At the r2SCAN+rVV10 level, ordered BiTe0.5S2.5 in Cmcm shows a pressure coefficient of the band gap dE_g/dP of -207 meV/GPa, a computed band gap volume deformation potential of 5.00 eV, a computed derivative of the smallest direct gap with respect to ln V of 5.81 eV and a K of 24.2 GPa.
According to r²SCAN, ordered Cs0.5Na0.5ZnP in P-3m1 has a pressure coefficient of the band gap dE_g/dP of -4.0 meV/GPa, a computed band gap volume deformation potential of 0.15 eV, a computed derivative of the smallest direct gap with respect to ln V of -3.78 eV and a K of 37.1 GPa.
According to r2SCAN+rVV10, Ca2MgSn3Te6 in C2/m has a pressure coefficient of the band gap dE_g/dP of -93.4 meV/GPa, a computed band gap volume deformation potential of 4.06 eV, a computed derivative of the smallest direct gap with respect to ln V of 1.54 eV and a K of 43.4 GPa.
According to r2SCAN+rVV10, Ca2Ga2Se2S3 in P-3m1 has a pressure coefficient of the band gap dE_g/dP of 63.2 meV/GPa, a computed band gap volume deformation potential of -2.39 eV, a computed derivative of the smallest direct gap with respect to ln V of -2.39 eV and a K of 37.8 GPa.
According to r2SCAN+U, Na2CoGeO4 in Pmn21 has a pressure coefficient of the band gap dE_g/dP of 21.4 meV/GPa, a computed band gap volume deformation potential of -1.69 eV, a computed derivative of the smallest direct gap with respect to ln V of -1.69 eV, a d ln μ/d ln V of the magnetic moment μ of 0.03 and a K of 79.2 GPa.
According to r²SCAN, M'-GdO4Ta has a pressure coefficient of the band gap dE_g/dP of 4.9 meV/GPa, a computed band gap volume deformation potential of -0.76 eV, a computed derivative of the smallest direct gap with respect to ln V of -1.93 eV, a d ln μ/d ln V of the magnetic moment μ of 0.02 and a K of 155 GPa.
In the lab, CrO4Sr (P21/c) shows a pressure slope of the gap of 17 meV/GPa (give or take 5, of the indirect edge, by optical absorption, on a single crystal). At the r²SCAN level, monoclinic CrO4Sr shows a pressure coefficient of the band gap dE_g/dP of -0.6 meV/GPa, a computed band gap volume deformation potential of 0.03 eV, a computed derivative of the smallest direct gap with respect to ln V of -0.05 eV and a K of 60.7 GPa.
At the r²SCAN level, O8P2PtSr in C2/c shows a pressure coefficient of the band gap dE_g/dP of 21.2 meV/GPa, a computed band gap volume deformation potential of -1.56 eV, a computed derivative of the smallest direct gap with respect to ln V of -1.87 eV and a K of 73.6 GPa.